Calculated properties

Q: What does PET-OMAD-S (machine-learned potential) give for BaSrCd3Hg (R3m)?
A: The compression modulus is 34 GPa.

Task: estimate the r2SCAN result for tetragonal AgBGeO4(100) (I-4) (12.1 Å slab).
Answer: γ_surf 1.32 J/m2

Q: What does HSE06 give for the (010) surface of BaZn2Sb2 (Pnma) (6.7 Å film)?
A: The ionization potential (IP) is 4.20 eV.

Q: What does r2SCAN give for tetragonal Zr2Sn(101) (I4/mcm) (8.7 Å slab)?
A: The γ_surf is 1.55 J/m2.

Q: What does LAK give for a sheet of PbO (Pnma) (1 layer)?
A: The hole conductivity effective mass (directional harmonic mean) is 0.604 m_0.

Q: What does WC give for tetragonal Pt2Ag3 (I4/mmm)?
A: The theoretical bandgap energy is 0.00 eV.

Q: What does r2SCAN give for cubic NaCaCoH6(110) (F-43m) (9.8 Å slab)?
A: The electron affinity (EA) is 2.66 eV.

Q: What does r2SCAN give for CdC4N2H4Cl2 (C2/m)?
A: The unit-cell edge length a is 12.00 Å, the b-axis lattice constant is 7.578 Å and the unit-cell parameter c is 3.775 Å.
As measured, CdC4N2H4Cl2 (C2/m) has a = 11.962, b = 7.571 Å (single crystal, 295 K, single-crystal X-ray diffraction, on the paper's own axes).

Task: estimate the r2SCAN result for a neutral F vacancy in a sheet of CuF3 (32-atom cell) (remark: doubtful).
Answer: ionization potential (IP) 9.12 eV

Task: estimate the r2SCAN result for a substitutional Ba impurity at the La site (BaLa) in rhombohedral La3Pd4 (R-3) (1 in every 12 substituted).
Answer: unit-cell edge length a 14.10 Å, unit-cell parameter c 5.824 Å, mean distance between the dopant and its 10 nearest neighbours 3.324 Å and relative variation of the volume per atom 1.199 %

Q: What does PBEsol give for the (001) surface of HgCd2 (I4/mmm) (4.3 Å film)?
A: The density of states N(E) averaged over approximately EF ± 0.2 eV is 0.510 states/eV per atom.

Q: What does WC give for rhombohedral Au3AgZn4(11-20) (R-3m) (4.4 Å slab)?
A: The WF is 4.63 eV.

Task: estimate the r2SCAN result for tetragonal Mg4HfZrPb2 (P4/mmm).
Answer: theoretical bandgap energy 0.00 eV

Q: What does MACE-MPA-0 (machine-learned potential) give for tetragonal Ta2WMn(110) (P4/mmm) (6.6 Å slab)?
A: The γ_surf is 2.74 J/m2.

Task: estimate the MACE-MPA-0 (machine-learned potential) result for tetragonal Ta4Rh5In (P4/mmm).
Answer: ΔHf -0.47 eV/atom

Q: What does r2SCAN give for a substitutional Sb impurity at the Al site (SbAl) in cubic Mn2CoAl (F-43m) (dopant: Sb, 6.25%)?
A: The net μ_spin per cell is 130 μB and the largest local magnetic moment (spin contribution) is 3.696 μB.

Q: What does PBEsol give for a substitutional Ni impurity at the Co site (NiCo) (11-fold site) in hexagonal MnCo6P4 (P-6m2) (dopant: Ni, 5.56%)?
A: The density of states N(E) averaged over approximately EF ± 0.4 eV is 0.597 states/eV per atom, the spin polarisation in the vicinity of the Fermi level is -29.26 %, the net μ_spin per cell is 12.55 μB and the largest local magnetic moment (spin contribution) is 3.515 μB.

Q: What does OFR2 give for a neutral vacant Cu site (VCu) (next to 7 Al and 3 Cu) in monoclinic ZrCu5Al7 (C2) (26-atom host supercell)?
A: The density of states N(E) averaged over approximately EF ± 0.4 eV is 0.270 states/eV per atom.

Q: What does LDA give for a substitutional O impurity at the C site (OC) (next to 4 Si) in triclinic Ge7Si7C2 (P1) (1 in every 4 substituted)?
A: The theoretical energy gap between occupied and unoccupied states is 0.000 eV.

Q: What does SCAN give for a substitutional W impurity at the Pt site (WPt) in fluorite-type PtAl2 (1 in every 8 substituted)?
A: The density of states N(E) averaged over approximately EF ± 0.4 eV is 0.468 states/eV per atom.

Task: estimate the SCAN+rVV10 result for a neutral Fe-on-Mo antisite in KFeMo2O8 (P-3) (36-atom cell, from the pure elements) (remark: doubtful: it includes the strain energy of another functional's geometry).
Answer: energy of formation 5.62 eV

Task: estimate the HSE06 result for a neutral vacant Ni site (VNi) in trigonal ZrNiCuAl (P-3m1) (32-atom host supercell).
Answer: density of states N(E) averaged over approximately EF ± 0.4 eV 0.414 states/eV per atom

Task: estimate the LDA result for a neutral vacant Co site (VCo) (site 3 of 3) in tetragonal Y2FeCo3Si4 (P-4m2) (40-atom host supercell).
Answer: density of states N(E) averaged over approximately EF ± 0.4 eV 0.620 states/eV per atom

Q: What does SevenNet-l3i5 (machine-learned potential) give for a substitutional Sn impurity at the Si site (SnSi) in monoclinic Ge11Si (C2) (1 in every 4 substituted)?
A: The substitution energy is 0.14 eV.